Formula & Space group & Case & Method & Remark & Result & lab value \\
\hline
Pt3Ag5 & Cmmm & - & EAM (force field) & - & Hill shear modulus 43.60 GPa; Hill-averaged Young's modulus 119.0 GPa; Voigt-Reuss-Hill Poisson ratio ν$_{VRH}$ 0.365; longitudinal wave velocity of the polycrystalline aggregate 3.703 km/s; v$_{t}$ (polycrystal) 1.709 km/s; Debye characteristic temperature from elastic data 229.2 K & - \\
Ni$_{4}$CoFe$_{3}$ & C2/m & - & EAM (force field) & - & Hill shear modulus 58.90 GPa; Hill-averaged Young's modulus 156.2 GPa; Voigt-Reuss-Hill Poisson ratio ν$_{VRH}$ 0.327; longitudinal wave velocity of the polycrystalline aggregate 5.176 km/s; v$_{t}$ (polycrystal) 2.627 km/s; Debye characteristic temperature from elastic data 391.6 K & - \\
Cu$_{3}$TaTi$_{2}$ & Cmmm & - & PET-MAD-S 1.6 (machine-learned potential) & - & Hill shear modulus 49.33 GPa; Hill-averaged Young's modulus 132.4 GPa; Voigt-Reuss-Hill Poisson ratio ν$_{VRH}$ 0.342; longitudinal wave velocity of the polycrystalline aggregate 4.740 km/s; v$_{t}$ (polycrystal) 2.323 km/s; Debye characteristic temperature from elastic data 321.2 K & - \\
TiMn$_{2}$NiO$_{6}$ & R3 & - & r2SCAN meta-GGA & - & Hill shear modulus 86.41 GPa; Hill-averaged Young's modulus 225.7 GPa; c$_{11}$ 332.0 GPa; c$_{12}$ 143.9 GPa; c$_{13}$ 127.6 GPa; c$_{33}$ 287.2 GPa & - \\
Pb2Zn2S3Se & R3m & - & MACE-MPA-0+D3(BJ) (machine-learned potential) & - & Hill shear modulus 19.20 GPa; Hill-averaged Young's modulus 52.92 GPa; c$_{11}$ 85.70 GPa; c$_{12}$ 66.81 GPa; c$_{13}$ 57.19 GPa; c$_{33}$ 120.0 GPa & - \\
ordered Mg$_{0.5}$Cd$_{0.5}$BeTe$_{2}$ & P3m1 & - & GGA-PBEsol & - & Hill shear modulus 17.41 GPa; Hill-averaged Young's modulus 46.35 GPa; c$_{11}$ 69.61 GPa; c$_{12}$ 29.34 GPa; c$_{13}$ 28.62 GPa & - \\
LaZnGe & P63/mmc & - & PET-OMAD-S (machine-learned potential) & - & Hill shear modulus 46.64 GPa; Hill-averaged Young's modulus 115.2 GPa; c$_{11}$ 149.0 GPa; c$_{12}$ 36.76 GPa; c$_{13}$ 48.50 GPa; c$_{33}$ 95.37 GPa & - \\
KPN5O2 & P21/c & - & GGA-PBEsol & - & Hill shear modulus 5.09 GPa; Hill-averaged Young's modulus 13.40 GPa; Voigt-Reuss-Hill Poisson ratio ν$_{VRH}$ 0.316; longitudinal wave velocity of the polycrystalline aggregate 3.089 km/s; v$_{t}$ (polycrystal) 1.602 km/s; Debye characteristic temperature from elastic data 211.8 K & - \\
Cu$_{7}$W & Fm$\bar{3}$m & - & PET-OMat-S (machine-learned potential) & - & Hill shear modulus 40.89 GPa; Hill-averaged Young's modulus 112.8 GPa; c$_{11}$ 183.1 GPa; c$_{12}$ 141.5 GPa; c$_{44}$ 64.16 GPa; Voigt-Reuss-Hill Poisson ratio ν$_{VRH}$ 0.379 & - \\
Be$_{4}$HgSSe$_{4}$ & R3m & - & PET-MAD-S 1.6 (machine-learned potential) & - & Hill shear modulus 42.02 GPa; Hill-averaged Young's modulus 104.8 GPa; c$_{11}$ 120.5 GPa; c$_{12}$ 35.71 GPa; c$_{13}$ 37.40 GPa; c$_{33}$ 167.2 GPa & - \\
AgNi$_{3}$Co$_{4}$ & P2/m & - & EAM (force field) & - & Hill shear modulus 54.81 GPa; Hill-averaged Young's modulus 146.6 GPa; Voigt-Reuss-Hill Poisson ratio ν$_{VRH}$ 0.338; longitudinal wave velocity of the polycrystalline aggregate 4.978 km/s; v$_{t}$ (polycrystal) 2.465 km/s; Debye characteristic temperature from elastic data 360.2 K & - \\
HgK$_{2}$Cl$_{4}$ & C2/m & - & GGA-PBEsol & - & Hill shear modulus 8.38 GPa; Hill-averaged Young's modulus 21.96 GPa; Voigt-Reuss-Hill Poisson ratio ν$_{VRH}$ 0.310; longitudinal wave velocity of the polycrystalline aggregate 2.952 km/s; v$_{t}$ (polycrystal) 1.548 km/s & - \\
Pd$_{8}$Zr & I4/mmm & - & PET-OMat-S (machine-learned potential) & - & Hill shear modulus 55.10 GPa; Hill-averaged Young's modulus 148.4 GPa; c$_{11}$ 256.8 GPa; c$_{12}$ 87.06 GPa; c$_{13}$ 141.5 GPa; c$_{33}$ 195.3 GPa & - \\
FeScSrBaO6 & F-43m & - & MACE-MPA-0 (machine-learned potential) & - & Hill shear modulus 62.25 GPa; Hill-averaged Young's modulus 158.7 GPa; c$_{11}$ 194.0 GPa; c$_{12}$ 78.69 GPa; c$_{44}$ 65.51 GPa; Voigt-Reuss-Hill Poisson ratio ν$_{VRH}$ 0.274 & - \\
AlLiTl$_{2}$H$_{6}$ & Fm$\bar{3}$m & - & SevenNet-l3i5 (machine-learned potential) & - & Hill shear modulus 6.11 GPa; Hill-averaged Young's modulus 16.93 GPa; c$_{11}$ 26.62 GPa; c$_{12}$ 23.32 GPa; c$_{44}$ 13.48 GPa; Voigt-Reuss-Hill Poisson ratio ν$_{VRH}$ 0.385 & - \\
K2FeSe2 & Ibam & - & r2SCAN meta-GGA & - & Hill shear modulus 11.27 GPa; Hill-averaged Young's modulus 29.47 GPa; highest spin magnetic moment among all atomic sites 3.428 μB; Voigt-Reuss-Hill Poisson ratio ν$_{VRH}$ 0.307; longitudinal wave velocity of the polycrystalline aggregate 3.478 km/s; v$_{t}$ (polycrystal) 1.835 km/s & - \\
C$_{4}$H$_{12}$Br$_{2}$CuN$_{20}$ & P4nc & on the lattice of C4H12Cl2CuN20 & r2SCAN+D3(BJ) & - & Hill shear modulus 11.51 GPa; Hill-averaged Young's modulus 30.54 GPa; c$_{11}$ 43.24 GPa; c$_{12}$ 31.54 GPa; c$_{13}$ 18.61 GPa; c$_{33}$ 42.26 GPa & - \\
CuMnSc$_{2}$C & P4/mmm & - & r2SCAN meta-GGA & not the ground state; doubtful & Hill shear modulus 73.45 GPa; Hill-averaged Young's modulus 178.8 GPa; c$_{11}$ 243.1 GPa; c$_{12}$ 29.36 GPa; c$_{13}$ 43.82 GPa; c$_{33}$ 228.1 GPa & - \\
AuSr$_{2}$P & R3m & - & r2SCAN meta-GGA & - & Hill shear modulus 16.82 GPa; Hill-averaged Young's modulus 43.10 GPa; c$_{11}$ 60.25 GPa; c$_{12}$ 23.79 GPa; c$_{13}$ 19.18 GPa & - \\
BeLiP & P6$_{3}$/mmc & - & MACE-MPA-0 (machine-learned potential) & - & Hill shear modulus 40.74 GPa; Hill-averaged Young's modulus 101.2 GPa; c$_{11}$ 204.5 GPa; c$_{12}$ 62.39 GPa; c$_{13}$ 27.73 GPa; c$_{33}$ 59.87 GPa & - \\
InIr$_{7}$ & Fm$\bar{3}$m & on the lattice of Pt7In & r2SCAN meta-GGA & - & Hill shear modulus 139.3 GPa; Hill-averaged Young's modulus 349.0 GPa; c$_{11}$ 382.4 GPa; c$_{12}$ 161.3 GPa; c$_{44}$ 162.6 GPa; Voigt-Reuss-Hill Poisson ratio ν$_{VRH}$ 0.253 & - \\
CoPt5 & C2/m & at 16 GPa & MACE-MPA-0 (machine-learned potential) & - & Hill shear modulus 100.0 GPa; Hill-averaged Young's modulus 272.6 GPa; Voigt-Reuss-Hill Poisson ratio ν$_{VRH}$ 0.362; longitudinal wave velocity of the polycrystalline aggregate 4.805 km/s; v$_{t}$ (polycrystal) 2.231 km/s; Debye characteristic temperature from elastic data 308.6 K & - \\
Ga$_{2}$Mn$_{2}$Sc$_{2}$C & C2/m & - & MACE-MPA-0 (machine-learned potential) & - & Hill shear modulus 49.82 GPa; Hill-averaged Young's modulus 127.4 GPa; Voigt-Reuss-Hill Poisson ratio ν$_{VRH}$ 0.279; longitudinal wave velocity of the polycrystalline aggregate 5.356 km/s; v$_{t}$ (polycrystal) 2.965 km/s; Debye characteristic temperature from elastic data 401.4 K & - \\
AlNaSe$_{2}$ & P$\bar{3}$m1 & - & SevenNet-0+D3(BJ) (machine-learned potential) & - & Hill shear modulus 27.84 GPa; Hill-averaged Young's modulus 71.47 GPa; c$_{11}$ 105.7 GPa; c$_{12}$ 42.22 GPa; c$_{13}$ 26.75 GPa; c$_{33}$ 95.46 GPa & - \\
Pd$_{4}$Ru$_{3}$Fe$_{8}$Mn & P4mm & - & MACE-MPA-0 (machine-learned potential) & - & Hill shear modulus 78.04 GPa; Hill-averaged Young's modulus 199.8 GPa; c$_{11}$ 268.3 GPa; c$_{12}$ 41.27 GPa; c$_{13}$ 131.8 GPa; c$_{33}$ 223.5 GPa & - \\
Al$_{2}$PbS$_{4}$ & I422 & - & vdW-DF2 & - & Hill shear modulus 18.55 GPa; Hill-averaged Young's modulus 47.54 GPa; c$_{11}$ 48.99 GPa; c$_{12}$ 29.20 GPa; c$_{13}$ 18.33 GPa & - \\
Al$_{2}$NiCo$_{2}$Ru & P3m1 & - & GGA-PBEsol & - & Hill shear modulus 95.94 GPa; Hill-averaged Young's modulus 249.5 GPa; c$_{11}$ 382.8 GPa; c$_{12}$ 145.3 GPa; c$_{13}$ 99.11 GPa; c$_{33}$ 423.2 GPa & - \\
Ti$_{5}$C$_{2}$N$_{3}$ & Immm & - & SevenNet-0 (machine-learned potential) & - & Hill shear modulus 155.4 GPa; Hill-averaged Young's modulus 394.2 GPa; Voigt-Reuss-Hill Poisson ratio ν$_{VRH}$ 0.268; longitudinal wave velocity of the polycrystalline aggregate 9.750 km/s; v$_{t}$ (polycrystal) 5.487 km/s; Debye characteristic temperature from elastic data 848.7 K & Ti5C2N3 (alloy, Fm-3m): Young's modulus 459 GPa (298 K, sound velocity), Poisson's ratio 0.212 (298 K, sound velocity); TiC0.40N0.60 (alloy, Fm-3m): shear modulus 199 GPa (296 K, surface Brillouin scattering) \\
ordered Ge$_{0.75}$Sn$_{0.25}$Se$_{0.25}$Te$_{0.75}$ & R3m & - & MACE-MPA-0 (machine-learned potential) & - & Hill shear modulus 13.87 GPa; Hill-averaged Young's modulus 36.14 GPa; c$_{11}$ 68.16 GPa; c$_{12}$ 21.04 GPa; c$_{13}$ 21.97 GPa; c$_{33}$ 30.43 GPa & - \\
B$_{4}$SbAs$_{3}$ & P$\bar{4}$3m & - & GGA-PBEsol & - & Hill shear modulus 112.8 GPa; Hill-averaged Young's modulus 262.1 GPa; c$_{11}$ 247.9 GPa; c$_{12}$ 69.79 GPa; c$_{44}$ 132.1 GPa & - \\
CuNi$_{4}$Pt$_{3}$ & I4/mmm & - & EAM (force field) & - & Hill shear modulus 55.87 GPa; Hill-averaged Young's modulus 153.1 GPa; c$_{11}$ 242.2 GPa; c$_{12}$ 164.2 GPa; c$_{13}$ 180.1 GPa; c$_{33}$ 231.2 GPa & - \\
PdAuAl2 & Fm-3m & - & PET-MAD-S 1.6 (machine-learned potential) & - & Hill shear modulus 27.49 GPa; Hill-averaged Young's modulus 77.52 GPa; highest phonon frequency at q = 0 for the cell used in the calculation 263.1 1/cm; ΔE (vs. P$\bar{3}$m1 phase) -73.08 meV/atom; Voigt-Reuss-Hill Poisson ratio ν$_{VRH}$ 0.410 & - \\